Calculated properties

| crystal | symmetry | system | method | result | measured |
|---|---|---|---|---|---|
| Ni2BeAlAs | P3m1 | - | DFT (r2SCAN) | bulk elastic modulus 149 GPa | - |
| Cu2CSe3 | P-1 | - | r²SCAN+rVV10 | E_f 0.14 eV atom⁻¹ | - |
| Mo2SiO5 | C2 | - | DFT (r2SCAN) | magnetization M 0.00 Bohr magnetons per atom | - |
| bixbyite Ti2O3 | - | u: 7.0, double counting: following, bands: pbesol, kelvin: 600 | PBEsol+DMFT at 600 K with U = 7 eV | percentage of magnetic-ion-derived states at the poorer edge of the DMFT gap E_g, reported as 0 if E_g is zero or set by a wide band 90 % | - |
| Ta4Mo2C5 | R-3m | - | DFT (r2SCAN) | magnetization M 0.00 Bohr magnetons per atom | - |
| Co6InN3 | Cmcm | - | DFT (r2SCAN) | volume per atom 16.0 A^3/atom | - |
| MgZr2O5 | Cmcm | - | DFT (r2SCAN) | E_f -3.51 eV atom⁻¹ | - |
| Ca3Sc | P4/nmm | - | DFT (r2SCAN) | magnetization M 0.04 Bohr magnetons per atom | - |
| Co2VO5 | Cc | - | hybrid DFT (HSE06) | HSE06 mean altermagnetic band splitting 0.064 eV | - |
| HfSn3 | P2/m | - | DFT (r2SCAN) | magnetization M 0.00 Bohr magnetons per atom | - |
| Co2PdBi | P4/nmm | - | r²SCAN+rVV10 | calculated VBM–CBM gap 0.00 eV | - |
| Ag2Se | P-3m1 | - | r²SCAN+D4 | E_f -0.07 eV atom⁻¹ | Ag2Se (P212121): formation enthalpy = -42.72 kJ/mol (powder, 298.15 K, EMF of solid-state galvanic cells) |